DFT results

PBE+D3(BJ) predicts that an ultrathin sheet of monoclinic silver tetrachloroaluminate (C2/m) (2-layer-thick film) has an electron affinity of 3.39 eV.

GGA-PBE gives an ultrathin sheet of ScSbSe₂Te (remark: doubtful) an electron affinity of 4.72 eV.

GGA-PBE gives the monoclinic magnesium metavanadate(010) surface (C2/m) (d_slab = 3.5 Å) an electron affinity of 4.91 eV.

LAK gives an ultrathin sheet of rhombohedral indium monoselenide (R3m) (2-layer-thick film) an electron affinity of 4.15 eV. When InSe (layered, R3m) is measured, the electron affinity is 4.45 eV (few layers).